First-principles data

Within DFT (r2SCAN), monoclinic Sr₂Cu₂HfS₅ [C2/m, monoclinic] (remark: without LO-TO splitting) is found to have a maximum zone-center phonon frequency (no LO-TO splitting) of 336 cm-1.
K2CaZrO4 [C2/m] was studied in DFT (r2SCAN) (remark: without LO-TO splitting), where its maximum zone-center phonon frequency (no LO-TO splitting) equals 579 cm-1.
hexagonal BaZrGe₃O₉ [P-6c2, hexagonal] was studied in DFT (r2SCAN) (remark: without LO-TO splitting), where its maximum zone-center phonon frequency (no LO-TO splitting) equals 922 cm-1. When it is measured, the highest zone-centre phonon is 908 cm⁻¹ (powder, Raman).
triclinic CsGeTaS₅ [P1, triclinic] was studied in r²SCAN+rVV10 (remark: without LO-TO splitting), where its maximum zone-center phonon frequency (no LO-TO splitting) equals 446 cm-1.
Within DFT (r2SCAN), LaP3O9 [C2221] (remark: without LO-TO splitting) is found to have a maximum zone-center phonon frequency (no LO-TO splitting) of 1267 cm-1.
monoclinic Sr₂GaGeP [P2₁/m, monoclinic] was studied in r²SCAN+rVV10 (remark: without LO-TO splitting), where its maximum zone-center phonon frequency (no LO-TO splitting) equals 379 cm-1.
tetragonal LiBeN [P4/nmm, tetragonal] was studied in DFT (r2SCAN) (remark: without LO-TO splitting), where its maximum zone-center phonon frequency (no LO-TO splitting) equals 911 cm-1.
Within r²SCAN+rVV10, BaMg2F6 [P4/mmm] (remark: without LO-TO splitting) is found to have a maximum zone-center phonon frequency (no LO-TO splitting) of 495 cm-1.
Within DFT (r2SCAN), NbO2F [P-6m2] (remark: without LO-TO splitting) is found to have a maximum zone-center phonon frequency (no LO-TO splitting) of 881 cm-1.
CaZrN2 [R-3m] was studied in DFT (r2SCAN) (remark: without LO-TO splitting), where its maximum zone-center phonon frequency (no LO-TO splitting) equals 615 cm-1.
Within r²SCAN+rVV10, rhombohedral TlNi₂S₃ [R-3m, rhombohedral] (remark: without LO-TO splitting) is found to have a maximum zone-center phonon frequency (no LO-TO splitting) of 380 cm-1.
Within r²SCAN+rVV10, orthorhombic KNa₂(BF₄)₃ [C222, orthorhombic] (remark: without LO-TO splitting) is found to have a maximum zone-center phonon frequency (no LO-TO splitting) of 1114 cm-1.
Within DFT (r2SCAN), rhombohedral K₃InF₆ [R-3, rhombohedral] (remark: without LO-TO splitting) is found to have a maximum zone-center phonon frequency (no LO-TO splitting) of 492 cm-1.
orthorhombic Sc(CN₂)F [Amm2, orthorhombic] was studied in hybrid DFT (HSE06) (remark: without LO-TO splitting), where its maximum zone-center phonon frequency (no LO-TO splitting) equals 2140 cm-1.
trigonal HoCuSnCl₆ [P3, trigonal] was studied in DFT (r2SCAN) (remark: without LO-TO splitting), where its maximum zone-center phonon frequency (no LO-TO splitting) equals 294 cm-1.
trigonal Ge₂Sb₂Se₃S₂ [P-3m1, trigonal] was studied in r²SCAN+rVV10 (remark: without LO-TO splitting), where its maximum zone-center phonon frequency (no LO-TO splitting) equals 271 cm-1.
Within r²SCAN+rVV10, multilayer Ti₂CO₂ MXene (remark: without LO-TO splitting) is found to have a maximum zone-center phonon frequency (no LO-TO splitting) of 763 cm-1.
tetragonal LiBF₄ [I4₁/amd, tetragonal] was studied in DFT (PBEsol) (remark: without LO-TO splitting), where its maximum zone-center phonon frequency (no LO-TO splitting) equals 1082 cm-1.
Within DFT (r2SCAN), Sr5Ag2O8 [I4/mmm] (remark: without LO-TO splitting) is found to have a maximum zone-center phonon frequency (no LO-TO splitting) of 556 cm-1.
Within DFT (r2SCAN), cubic BaNb₂Si₃O₁₂ [P2₁3, cubic] (remark: without LO-TO splitting) is found to have a maximum zone-center phonon frequency (no LO-TO splitting) of 1129 cm-1.
olivine-type Mg₂GeSe₄ was studied in DFT (r2SCAN) (remark: without LO-TO splitting), where its maximum zone-center phonon frequency (no LO-TO splitting) equals 319 cm-1.
orthorhombic PbI₂ [Pmmn, orthorhombic] was studied in r²SCAN+rVV10 (remark: without LO-TO splitting), where its maximum zone-center phonon frequency (no LO-TO splitting) equals 125 cm-1. As measured, PbI2 (layered hexagonal, P-3m1) has a highest zone-centre phonon of 94.1 cm⁻¹ (film, 300 K, Raman).
cubic Na₃SbSe₄ [I-43m, cubic] was studied in r²SCAN+rVV10 (remark: without LO-TO splitting), where its maximum zone-center phonon frequency (no LO-TO splitting) equals 255 cm-1.
Within r²SCAN+rVV10, Cs4Cu3Cd5Sb15 [R3] (remark: without LO-TO splitting) is found to have a maximum zone-center phonon frequency (no LO-TO splitting) of 198 cm-1.
Within DFT (r2SCAN), SmZr2F11 [Ibam] (remark: without LO-TO splitting) is found to have a maximum zone-center phonon frequency (no LO-TO splitting) of 654 cm-1.
triclinic CsZnI₃ [P-1, triclinic] was studied in DFT (r2SCAN) (remark: without LO-TO splitting), where its maximum zone-center phonon frequency (no LO-TO splitting) equals 204 cm-1.
Within r²SCAN+rVV10, Ba2PbI6 [Immm] (remark: without LO-TO splitting) is found to have a maximum zone-center phonon frequency (no LO-TO splitting) of 100 cm-1.
Within DFT (r2SCAN), β-FeP₄ [C2/c, monoclinic] (remark: without LO-TO splitting) is found to have a maximum zone-center phonon frequency (no LO-TO splitting) of 534 cm-1.
Within DFT (r2SCAN), monoclinic CsKLa₂O₄ [Pm, monoclinic] (remark: without LO-TO splitting) is found to have a maximum zone-center phonon frequency (no LO-TO splitting) of 448 cm-1.
Within DFT (r2SCAN), orthorhombic Rb₃NbO₄ [Pmn2₁, orthorhombic] (remark: without LO-TO splitting) is found to have a maximum zone-center phonon frequency (no LO-TO splitting) of 812 cm-1.
Within DFT (r2SCAN), trigonal TlPt₂S₃ [P-3m1, trigonal] (remark: without LO-TO splitting) is found to have a maximum zone-center phonon frequency (no LO-TO splitting) of 352 cm-1.
monoclinic Na₅LuW₄O₁₆ [C2/m, monoclinic] was studied in DFT (r2SCAN) (remark: without LO-TO splitting), where its maximum zone-center phonon frequency (no LO-TO splitting) equals 983 cm-1. In experiments on Na5LuW4O16 (I41/a), the highest zone-centre phonon is 935 cm⁻¹ (powder, ATR-FTIR).